{"compound": "CsCuBr3", "space_group": "I4/mmm", "system": "+0.8% uniaxial strain along [001]", "method": "HSE06 hybrid DFT", "lattice parameter a [Å]": 7.599, "length of lattice vector c [Å]": 11.54, "volumetric mass density [g/cm³]": 4.347, "mean distance to the closest neighbouring atom [Å]": 2.632, "shortest bond length from Br to its first coordination sphere [Å]": 2.290, "maximum distance from Br to its first-shell neighbors [Å]": 2.352}
{"compound": "Mn6O", "space_group": "No. 162", "system": "uniaxially strained by -0.75% along [11-20]", "method": "r2SCAN meta-GGA", "lattice parameter a [Å]": 4.533, "length of lattice vector c [Å]": 3.922, "volumetric mass density [g/cm³]": 8.266, "mean distance to the closest neighbouring atom [Å]": 1.942, "shortest bond length from O to its first coordination sphere [Å]": 1.938, "maximum distance from O to its first-shell neighbors [Å]": 1.946}
{"compound": "Ni3Au4", "space_group": "No. 139", "method": "DFT (PBEsol)", "lattice parameter a [Å]": 2.846, "volumetric mass density [g/cm³]": 16.15, "mean distance to the closest neighbouring atom [Å]": 2.557, "shortest bond length from Au to its first coordination sphere [Å]": 2.625}
{"compound": "calcium iridate", "space_group": "No. 182", "method": "r2SCAN meta-GGA", "lattice parameter a [Å]": 5.481, "length of lattice vector c [Å]": 5.192, "volumetric mass density [g/cm³]": 6.892, "mean distance to the closest neighbouring atom [Å]": 2.092, "shortest bond length from Ir to its first coordination sphere [Å]": 2.023, "maximum distance from Ir to its first-shell neighbors [Å]": 2.023}
{"compound": "Ce2N2Cl5", "space_group": "No. 65", "system": "under 4 GPa", "method": "r2SCAN meta-GGA", "lattice parameter a [Å]": 8.175, "cell parameter along the b axis [Å]": 13.37, "length of lattice vector c [Å]": 3.964, "volumetric mass density [g/cm³]": 3.722, "mean distance to the closest neighbouring atom [Å]": 2.414, "shortest bond length from Ce to its first coordination sphere [Å]": 1.982}
{"compound": "NiCu2Sn4", "space_group": "R-3m", "system": "-3% biaxial strain in the (0001) plane", "method": "r2SCAN meta-GGA", "lattice parameter a [Å]": 4.081, "length of lattice vector c [Å]": 27.46, "volumetric mass density [g/cm³]": 8.307, "mean distance to the closest neighbouring atom [Å]": 2.574, "shortest bond length from Ni to its first coordination sphere [Å]": 2.520, "maximum distance from Ni to its first-shell neighbors [Å]": 2.613}
{"compound": "manganese silicon telluride", "space_group": "No. 163", "system": "under 1.5 GPa", "method": "DFT (PBEsol)", "remark": "not the ground state", "lattice parameter a [Å]": 6.908, "length of lattice vector c [Å]": 12.70, "volumetric mass density [g/cm³]": 6.240, "mean distance to the closest neighbouring atom [Å]": 2.548, "shortest bond length from Mn to its first coordination sphere [Å]": 2.735, "maximum distance from Mn to its first-shell neighbors [Å]": 2.825, "lab value": "Mn3Si2Te6 (hexagonal, P-31c) at ambient pressure: a = 7.029 Å"}
{"compound": "BeZnSn2As4", "space_group": "No. 121", "method": "r2SCAN meta-GGA", "lattice parameter a [Å]": 5.782, "length of lattice vector c [Å]": 11.37, "volumetric mass density [g/cm³]": 5.344, "mean distance to the closest neighbouring atom [Å]": 2.390}
{"compound": "Ta2Nb2Ru5Co", "space_group": "No. 8", "system": "Cm ordering, 80% unlike pairs", "method": "r2SCAN meta-GGA", "lattice parameter a [Å]": 14.22, "cell parameter along the b axis [Å]": 4.205, "length of lattice vector c [Å]": 5.359, "volumetric mass density [g/cm³]": 12.29, "mean distance to the closest neighbouring atom [Å]": 2.603}
{"compound": "Sc2CoIn", "space_group": "No. 123", "method": "DFT (PBEsol)", "lattice parameter a [Å]": 3.158, "length of lattice vector c [Å]": 7.319, "volumetric mass density [g/cm³]": 5.998, "mean distance to the closest neighbouring atom [Å]": 2.793}
{"compound": "LaAu2Li2", "space_group": "No. 139", "system": "-0.8% biaxial strain parallel to (001)", "method": "r2SCAN meta-GGA", "lattice parameter a [Å]": 3.981, "length of lattice vector c [Å]": 13.26, "volumetric mass density [g/cm³]": 8.643, "mean distance to the closest neighbouring atom [Å]": 2.807, "shortest bond length from Li to its first coordination sphere [Å]": 2.715, "maximum distance from Li to its first-shell neighbors [Å]": 2.815}
{"compound": "Cs2NpBr6", "space_group": "Fm-3m", "method": "DFT (PBEsol)", "lattice parameter a [Å]": 10.96, "volumetric mass density [g/cm³]": 4.957, "mean distance to the closest neighbouring atom [Å]": 2.987, "lab value": "a = 11.082 Å (diffraction)"}
{"compound": "C7H7N5O2S", "space_group": "No. 2", "system": "under 1.5 GPa", "method": "r²SCAN+D3(BJ)", "lattice parameter a [Å]": 6.593, "cell parameter along the b axis [Å]": 6.991, "length of lattice vector c [Å]": 9.869, "volumetric mass density [g/cm³]": 1.791, "mean distance to the closest neighbouring atom [Å]": 1.167, "shortest bond length from H to its first coordination sphere [Å]": 1.010, "lab value": "C7H7N5O2S (P-1): a = 7.04, b = 7.171, c = 10.367 Å (single crystal, 296 K, single-crystal X-ray diffraction, on the paper's own axes)"}
{"compound": "Sc2In3Ga2N7", "space_group": "No. 107", "method": "r2SCAN meta-GGA", "lattice parameter a [Å]": 3.201, "length of lattice vector c [Å]": 31.49, "volumetric mass density [g/cm³]": 6.916, "mean distance to the closest neighbouring atom [Å]": 2.188}
{"compound": "AuAg2Sn4", "space_group": "No. 12", "system": "+3% biaxial strain parallel to (001)", "method": "r2SCAN meta-GGA", "lattice parameter a [Å]": 13.63, "cell parameter along the b axis [Å]": 4.563, "length of lattice vector c [Å]": 5.673, "volumetric mass density [g/cm³]": 8.745, "mean distance to the closest neighbouring atom [Å]": 2.845, "shortest bond length from Au to its first coordination sphere [Å]": 2.843}
{"compound": "cadmium metagermanate", "space_group": "No. 167", "system": "under 20 GPa", "method": "DFT (PBEsol)", "lattice parameter a [Å]": 5.154, "length of lattice vector c [Å]": 12.49, "volumetric mass density [g/cm³]": 8.082, "mean distance to the closest neighbouring atom [Å]": 1.922, "shortest bond length from Ge to its first coordination sphere [Å]": 1.867, "maximum distance from Ge to its first-shell neighbors [Å]": 1.867, "lab value": "CdGeO3 (diopside type, C2/c) at ambient pressure: density = 5.7 g/cm³ (direct density measurement)"}
{"compound": "Ag3HfF7", "space_group": "Cm", "method": "DFT (PBEsol)", "lattice parameter a [Å]": 7.549, "cell parameter along the b axis [Å]": 7.720, "length of lattice vector c [Å]": 6.225, "volumetric mass density [g/cm³]": 6.697, "mean distance to the closest neighbouring atom [Å]": 2.113, "conventional unit-cell parameter β [deg]": 119.8}
{"compound": "TiNbW2C3", "space_group": "No. 8", "method": "r2SCAN meta-GGA", "lattice parameter a [Å]": 10.19, "cell parameter along the b axis [Å]": 3.074, "length of lattice vector c [Å]": 5.291, "volumetric mass density [g/cm³]": 11.13, "mean distance to the closest neighbouring atom [Å]": 2.112, "conventional unit-cell parameter β [deg]": 101.4}
{"compound": "Y5ScNi2Zn4", "space_group": "No. 12", "system": "+2% biaxial strain parallel to (001)", "method": "r2SCAN meta-GGA", "lattice parameter a [Å]": 10.12, "cell parameter along the b axis [Å]": 7.071, "length of lattice vector c [Å]": 7.563, "volumetric mass density [g/cm³]": 5.656, "mean distance to the closest neighbouring atom [Å]": 2.902, "shortest bond length from Sc to its first coordination sphere [Å]": 2.957}
{"compound": "ZrAgGe", "space_group": "No. 139", "method": "r2SCAN meta-GGA", "lattice parameter a [Å]": 3.906, "length of lattice vector c [Å]": 14.53, "volumetric mass density [g/cm³]": 8.143, "mean distance to the closest neighbouring atom [Å]": 2.744}
{"compound": "SmHO2", "space_group": "P21/m", "method": "DFT (PBEsol)", "lattice parameter a [Å]": 4.325, "cell parameter along the b axis [Å]": 3.721, "length of lattice vector c [Å]": 6.052, "volumetric mass density [g/cm³]": 6.563, "mean distance to the closest neighbouring atom [Å]": 1.641, "conventional unit-cell parameter β [deg]": 107.7}
{"compound": "tetragonal calcium titanate", "space_group": "No. 140", "method": "HSE06 hybrid DFT", "lattice parameter a [Å]": 5.362, "length of lattice vector c [Å]": 7.754, "volumetric mass density [g/cm³]": 4.051, "mean distance to the closest neighbouring atom [Å]": 2.039, "shortest bond length from Ca to its first coordination sphere [Å]": 2.435, "maximum distance from Ca to its first-shell neighbors [Å]": 2.681, "lab value": "a = 5.498, c = 7.783 Å (tetragonal, high-temperature phase, between 1498 and 1634 K); CaTiO3 (orthorhombic phase II, Pnma): density = 4.1 g/cm³ (298 K)"}
{"compound": "C2H9N4O4As", "space_group": "No. 9", "system": "under 1 GPa", "method": "r²SCAN+D3(BJ)", "lattice parameter a [Å]": 6.601, "volumetric mass density [g/cm³]": 2.201, "mean distance to the closest neighbouring atom [Å]": 1.160, "shortest bond length from N to its first coordination sphere [Å]": 1.012, "maximum distance from N to its first-shell neighbors [Å]": 1.037}
{"compound": "BaAgBiTe3", "space_group": "No. 11", "method": "r2SCAN meta-GGA", "lattice parameter a [Å]": 9.402, "cell parameter along the b axis [Å]": 4.574, "length of lattice vector c [Å]": 10.07, "volumetric mass density [g/cm³]": 6.607, "mean distance to the closest neighbouring atom [Å]": 3.071, "conventional unit-cell parameter β [deg]": 103.6}
{"compound": "KRbCd2Ir2Cl12", "space_group": "No. 5", "method": "r2SCAN meta-GGA", "lattice parameter a [Å]": 15.52, "cell parameter along the b axis [Å]": 11.32, "length of lattice vector c [Å]": 6.538, "volumetric mass density [g/cm³]": 3.692, "mean distance to the closest neighbouring atom [Å]": 2.482, "conventional unit-cell parameter β [deg]": 114.8}
{"compound": "SnPbSi4CGe5", "space_group": "R3", "method": "DFT (PBEsol)", "lattice parameter a [Å]": 6.714, "length of lattice vector c [Å]": 19.61, "volumetric mass density [g/cm³]": 5.293, "mean distance to the closest neighbouring atom [Å]": 2.257}
{"compound": "YSc2In2N5", "space_group": "No. 160", "system": "uniaxially strained by +1.5% along [0001]", "method": "r2SCAN meta-GGA", "lattice parameter a [Å]": 3.291, "length of lattice vector c [Å]": 40.59, "volumetric mass density [g/cm³]": 6.260, "mean distance to the closest neighbouring atom [Å]": 2.316, "shortest bond length from In to its first coordination sphere [Å]": 2.334, "maximum distance from In to its first-shell neighbors [Å]": 2.353}
{"compound": "trigonal K3ErV2O8", "method": "DFT (PBEsol)", "lattice parameter a [Å]": 5.877, "length of lattice vector c [Å]": 7.501, "volumetric mass density [g/cm³]": 3.807, "mean distance to the closest neighbouring atom [Å]": 1.948, "lab value": "a = 5.88, c = 7.604 Å (single crystal, 293 K, single-crystal X-ray diffraction)"}
{"compound": "RhAlCu2", "space_group": "No. 25", "system": "-2% biaxial strain parallel to (001)", "method": "r2SCAN meta-GGA", "lattice parameter a [Å]": 2.676, "cell parameter along the b axis [Å]": 8.051, "length of lattice vector c [Å]": 4.669, "volumetric mass density [g/cm³]": 8.484, "mean distance to the closest neighbouring atom [Å]": 2.494, "shortest bond length from Rh to its first coordination sphere [Å]": 2.519}
{"compound": "Hf3PtSe8", "space_group": "P-3m1", "system": "-1.5% biaxial strain in the (0001) plane", "method": "r²SCAN+D3(BJ)", "lattice parameter a [Å]": 3.676, "length of lattice vector c [Å]": 24.32, "volumetric mass density [g/cm³]": 7.949, "mean distance to the closest neighbouring atom [Å]": 2.611, "shortest bond length from Hf to its first coordination sphere [Å]": 2.648, "maximum distance from Hf to its first-shell neighbors [Å]": 2.648}
{"compound": "MnPt2Pd8", "space_group": "No. 12", "system": "spin-polarized, FM", "method": "DFT (PBEsol)", "lattice parameter a [Å]": 13.95, "cell parameter along the b axis [Å]": 3.881, "length of lattice vector c [Å]": 6.119, "volumetric mass density [g/cm³]": 13.48, "mean distance to the closest neighbouring atom [Å]": 2.708, "conventional unit-cell parameter β [deg]": 105.3}
{"compound": "Pb5Ge4Si7", "space_group": "Pm", "method": "r2SCAN meta-GGA", "lattice parameter a [Å]": 7.069, "cell parameter along the b axis [Å]": 4.004, "length of lattice vector c [Å]": 14.69, "volumetric mass density [g/cm³]": 6.096, "mean distance to the closest neighbouring atom [Å]": 2.508, "conventional unit-cell parameter β [deg]": 93.66}